Computed values

In2GaAlAs4 [P-4m2] by B3PW91 => computed band-gap energy 1.37 eV
HgCd2SeTe2 [P3m1], on the lattice of HgZn2SeTe2 by revPBE (remark: doubtful: so small a gap may close between the k-points) => computed band-gap energy 0.08 eV
PtNiGe2 [Pmc21] by DFT (PBE) => electronic DOS in a window of about ±0.2 eV centered on the Fermi energy 0.281 states/eV per atom
ZnSnO2 [Imma] by PBE+D3(BJ) => volumetric mass density 5.337 g cm⁻³, ⟨dNN⟩ 2.076 Å, cell parameter a 5.509 Å, length of lattice vector b 5.585 Å, c lattice constant 8.741 Å, mean bond length between the Zn site and its 4 nearest neighbours 2.022 Å
zinc-blende aluminum phosphide [No. 216], +1.2% (110) biaxial strain by hybrid DFT (HSE06) => computed band-gap energy 2.28 eV [experiment: unstrained AlP (F-43m): band gap 2.45 eV (300 K, indirect)]
C3Si2Sn [No. 8], +1.5% (001) biaxial strain by DFT (r2SCAN) => effective mass of electrons 0.32 m0
C2GeTa [No. 156], 38% unlike-species pairs, P3m1 ordering by DFT-LDA => electronic DOS in a window of about ±0.4 eV centered on the Fermi energy 0.289 states/eV per atom, energy difference ΔE with respect to the P63mc ordered configuration -50.30 meV/atom
Cd2O5Sb2 [No. 164] by DFT (PBEsol) (remark: doubtful) => electronic DOS in a window of about ±0.2 eV centered on the Fermi energy 0.074 states/eV per atom
As2Ga3P5Sb4 [No. 160] by PW91 => V/N 28.5 A^3/atom
C4MoZr3 [No. 12], uniaxially strained by +1.5% along [001] by DFT (PBEsol) => V/N 12.1 A^3/atom
zinc telluride (ZnTe) [No. 181] by DFT (PBE) (remark: without LO-TO splitting) => highest optical phonon frequency at Γ 185 1/cm [experiment: ZnTe (zinc blende, F-43m): highest zone-centre phonon 177 cm⁻¹ (single crystal, 300 K, off-resonance Raman)]
MoZrTaTe6, sheet by DFT (r2SCAN) (remark: doubtful) => electron work function 4.67 eV
SrMn2Ge2O8 [P1] by PBE+U => formation energy -2.27 eV/atom
PbHF [F-43m] by DFT (PBEsol) => volumetric mass density 7.747 g cm⁻³, ⟨dNN⟩ 2.510 Å, cell parameter a 5.797 Å, mean bond length between the Pb site and its 8 nearest neighbours 2.510 Å
CaPbSn2O6 [Amm2] by DFT (PBEsol) => effective mass of electrons 0.53 m0
O8Sn3Ti [No. 12] by PET-OMat-S (machine-learned potential) => V/N 12.1 A^3/atom